DFT results

PBEsol+DMFT run on Nb2VS2Se4 (space group P3m1) finished: largest lasting moment of a d shell in the paramagnet = 0.621 μB, largest instantaneous moment of a d shell = 1.867 μB, mass enhancement of the quasiparticles = 1.339
AM05 run on pyrochlore Lu2O7V2, at a pressure of 4 GPa finished: density of states within about 0.4 eV of the Fermi level = 0.481 states/eV per atom, spin polarisation near the Fermi level = 97.72 %, largest spin moment on one atom = 0.987 μB [expt.: Lu2O7V2 (Fd-3m) at ambient pressure: ordered moment 0.95 μB (powder, for V, 5 K, SQUID saturation moment per V)]